LDA gives the (100) surface of Si3CGe2 (I-4m2) (7.2 Å film) a mean density of states in a window of roughly ±0.2 eV centred on E_F of 0.229 states/eV per atom. PBEsol gives PdNbSi (Pnma) a lattice parameter a of 6.404 Å, a lattice constant b of 3.744 Å, a lattice constant c of 7.413 Å, a ρ_calc of 8.499 g cm⁻³, an average nearest-neighbor distance of 2.496 Å and a closest atom–atom distance of 2.406 Å. As measured, PdNbSi (Pnma) has a = 6.43, b = 3.767, c = 7.444 Å (Guinier powder X-ray diffraction, on the paper's own axes).